First-principles data

| crystal | space group | system | functional | remark | result | lab value |
|---|---|---|---|---|---|---|
| SPF<sub>3</sub> | Pnma | - | r²SCAN+D3(BJ) | - | E<sub>f</sub> -0.8 eV/atom | - |
| BaSrCa2Bi2O | I4mm | - | GGA-PBEsol | - | calculated direct gap E<sub>g</sub>,dir 0.495 eV | - |
| Gd<sub>2</sub>Rh<sub>3</sub>Al | R-3m | under 2.5 GPa pressure | rVV10+U | - | volume per atom 18 A^3/atom | - |
| NiCu | P3m1 | under 2 GPa pressure | GGA-PBEsol | - | electronic DOS in a window of about ±0.2 eV centered on the Fermi energy 1.138 states/eV per atom; average electron speed at the Fermi level 2.514 10⁵ m/s; degree of spin polarisation around E<sub>F</sub> -60.68 %; largest atomic spin magnetic moment 0.418 μB | - |
| Li<sub>3</sub>MgPt<sub>4</sub>Zn<sub>4</sub> | Cm | - | r2SCAN meta-GGA | - | incompressibility 116 GPa | - |
| La<sub>2</sub>NiVO<sub>6</sub> | R-3 | under 1.5 GPa pressure | r2SCAN meta-GGA | - | ΔV/V -0.829 % | - |
| In<sub>2</sub>PbF<sub>4</sub> | I4/mmm | - | DFT-LDA | - | calculated direct gap E<sub>g</sub>,dir 1.835 eV | - |
| FeAg2CuO4 | P2/m | - | r2SCAN meta-GGA | - | total magnetic moment per atom 0.4 μ_B/atom | - |
| IrInS<sub>4</sub> | P2/m | - | HSE06 hybrid DFT | - | calculated direct gap E<sub>g</sub>,dir 1.800 eV | - |
| Mn<sub>2</sub>STe | I-42d | - | HSE06 hybrid DFT | not the ground state | volume per atom 27 A^3/atom | - |
| MgHg<sub>2</sub>ZnS<sub>4</sub> | R3m | - | SCAN0 | - | calculated direct gap E<sub>g</sub>,dir 2.440 eV | - |
| BaNb<sub>2</sub>O<sub>6</sub> | Pmma | - | PET-MAD-S 1.6+D3(BJ) (machine-learned potential) | - | volume per atom 14 A^3/atom | BaNb2O6 (P21/c): volume 13.86 Å³/atom (diffraction) |
| SO<sub>2</sub> | Aea2 | - | B1WC | - | calculated direct gap E<sub>g</sub>,dir 5.005 eV; median photon energy of the optical transitions 11.17 eV | - |
| vacancy-ordered double perovskite Cs<sub>2</sub>SnBr<sub>6</sub> | - | - | HSE06 hybrid DFT | - | calculated energy band gap 2.3 eV | - |
| CuInSnO<sub>4</sub> | Imma | - | GGA-PBEsol | - | volume per atom 13 A^3/atom | - |
| Mn<sub>5</sub>ZnGa<sub>4</sub> | P4/mmm | (001)-plane biaxial strain: +2.4% | r2SCAN meta-GGA | - | electronic DOS in a window of about ±0.2 eV centered on the Fermi energy 0.539 states/eV per atom; degree of spin polarisation around E<sub>F</sub> -31.40 %; largest atomic spin magnetic moment 3.098 μB | - |